DFT results

Q: What does r2SCAN give for Mg13Ga16 (I-43m, no. 217)?
A: The atomic volume is 18.9 Å³ per atom.

Q: What does r2SCAN+U+rVV10 give for C12H24Ba2Cl2N4NiO18 (P-1, no. 2)?
A: The atomic volume is 10.5 Å³ per atom.

Q: What does r2SCAN+rVV10 give for Tl2GeS3 (C2/m, no. 12)?
A: The atomic volume is 25.2 Å³ per atom.

Task: estimate the r2SCAN result for nickel diselenide (C2/m, no. 12).
Answer: atomic volume 18.1 Å³ per atom
Measurements on NiSe2 (Pa-3) find a volume of 17.65 Å³/atom (diffraction).